With r²SCAN+rVV10, we obtain for AsI₇ [P4̄2₁m] a volume of 48.8 Å³/atom.

With HSE06, we obtain for Ca3AlAs3 [Pnma] a calculated minimum direct energy gap of 1.32 eV and a calculated Eg^SOC of 1.23 eV.

Calculations on Y₂Co₃ [Cmce] with r²SCAN+rVV10, for its lowest face yield a surface energy γ of 1.53 J/m² and a WF of 2.93 eV.

Calculations on Tl₃NbS₄ [I4̄3m] with r2SCAN yield a minimum direct band gap in r2SCAN (starting point of the model) of 2.61 eV. In the lab, Tl3NbS4 (I-43m) shows an optical gap of 2.5 eV (optical transmittance edge).

Calculations on YMnSi [Pnma] with r2SCAN yield a calculated bandgap energy of 0.00 eV.

Calculations on LaCuTeS [P2₁/c] with r2SCAN yield a bulk modulus B of 65 GPa.

With r2SCAN, we obtain for Co [Fm-3m] (no spin) a calculated bandgap energy of 0.00 eV. As measured, Co (A1, Fm-3m) has a band gap of 0 eV (metallic, no gap).

With r²SCAN with independent particles and HSE06's gap, at 589 nm, we obtain for SrGe₂O₅ [Pbam] a Δn at 589 nm (for hν < direct Eg) of 0.071 and a sub-direct-gap refractive index n(589 nm) of 1.89.

With r2SCAN, we obtain for NaNbS2 [P63/mmc] a volume of 17.8 Å³/atom. Experiment gives it a volume of 17.81 Å³/atom (diffraction).

Calculations on Mg2CdZnS4 [Pmn21] with r²SCAN+rVV10 yield a crystallographic density Dx of 3.31 g/cc, an energy above the lowest-energy combination of other phases of 32 meV per atom and a crystal binding energy relative to isolated atoms of 3.63 eV atom⁻¹.

With Boltzmann equation in r²SCAN+rVV10, with Cd's mass set to 65.4, we obtain for CsNdCdTe₃ [Cmcm] (temperature: 300, mass of: Cd, mass: 65.4) a share of κ_lat due to interband phonon tunnelling at room temperature (r2SCAN, Boltzmann equation, mass substitution on one element) of 8.26 %, a 4-phonon to total scattering rate ratio τ_4ph⁻¹/τ_tot⁻¹ for heat-carrying modes with one element's mass rescaled (phonon BTE, r2SCAN, 300 K) of 13.0 %, a mean free path above which phonons carry half of the heat at room temperature (Boltzmann transport equation, r²SCAN, altered mass for one element) of 12.7 nm, an a-axis lattice thermal conductivity κ_lat at room temperature with mass substitution on one element (r2SCAN, phonon BTE) of 1.51 W m-1 K-1, a κl,b (300 K, BTE, r2SCAN, mass substitution on one element) of 0.39 W m-1 K-1 and a lattice thermal conductivity along the c axis at room temperature (BTE, r2SCAN, one element's mass modified) of 0.91 W m-1 K-1.

Calculations on Nb3B3C [Cmcm] with r2SCAN yield a volume of 10.5 Å³/atom. Experiment gives Nb3B3C (Cmcm) a volume of 10.47 Å³/atom (diffraction).